Computed values

Calculations on ordered In0.5Sc0.25Al0.25N in P3m1, No. 156 with SevenNet-0 (machine-learned potential) yield an elastic tensor component C44 of 45.31 GPa.

With DFT-PBEsol, we obtain for RuCoSi in Pm a volume per atom of 11.7 Å³ per atom.

With PBE+D2, we obtain for SiO2 in P6222 a ΔE (vs. Ima2 phase) of -17.06 meV/atom.

Calculations on Sr2HfRuO6 in P4/mmm, No. 123 with SevenNet-0 (machine-learned potential) yield a heat of formation of -2.57 eV atom⁻¹.

With DFT-PBEsol, we obtain for cubic PbTiO3 in Pm-3m, No. 221 a ν (Hill average) of 0.278, a polycrystalline longitudinal elastic wave velocity vl of 6.210 km/s, a vt (polycrystal) of 3.442 km/s and a Debye temperature derived from elastic moduli of 497.8 K. Experiment gives PbTiO3 (perovskite, P4mm) a Poisson's ratio of 0.2 (ceramic, approximate). Experiment gives PbTiO3 (P4mm) a Debye temperature of 337 K (polycrystal, calorimetric, specific heat).

Calculations on HfZr2VO8 in Amm2, No. 38 with DFT-PBEsol yield a maximum spin magnetic moment on a single atom of 1.020 Bohr magnetons.

Calculations on ordered CdIn0.5Al1.5O4 in Cm, No. 8 with DFT-PBE (remark: doubtful: it includes the strain energy of another functional's geometry) yield a heat of formation of -2.04 eV atom⁻¹.

With DFT-PBEsol, we obtain for Mn3Ni3AsP2 in P-6 a density of states N(E) averaged over approximately EF ± 0.2 eV of 0.630 states/eV per atom, a spin polarization around the Fermi energy of -61.47 % and a maximum spin magnetic moment on a single atom of 2.332 Bohr magnetons.

Calculations on PbSiC2 in P3m1, No. 156 ((0001) biaxial strain, ε = -3%) with GW (G₀W₀@PBEsol) yield a calculated bandgap of 0.85 eV.

Calculations on Zn2NCl in P3m1, No. 156 with PBEsol0 yield a calculated minimum direct band gap of 1.622 eV. Experimentally, Zn2NCl (Pna21) has a band gap of 3.21 eV.

With DFT-PBEsol, we obtain for ZrMoSi4 in F222, No. 22 a density of states N(E) averaged over approximately EF ± 0.2 eV of 0.332 states/eV per atom.

Calculations on Cs2PbSnBr6 in P4/mmm, No. 123 (lattice parameters set to Cs2PbSnI6 values) with HSE06@PBE yield a calculated minimum direct band gap of 2.321 eV.

Calculations on Mg3Cu2P2S in P4/mmm, No. 123 with DFT-PBEsol yield a density of states N(E) averaged over approximately EF ± 0.2 eV of 0.426 states/eV per atom.

Calculations on ordered Ga0.5Al0.5As0.5Sb0.5 in P3m1, No. 156 with MACE-MPA-0 (machine-learned potential) (remark: without LO-TO splitting) yield a highest optical phonon frequency at Γ of 316 1/cm.

Calculations on TaW2Co8Ni in Pmm2 with DFT-PBE yield a magnetic moment of 0.20 μB per atom.

Calculations on CsKTeCl6 in F-43m (-2% uniaxial strain along [110]) with HSE06@PBE yield a calculated bandgap of 3.43 eV.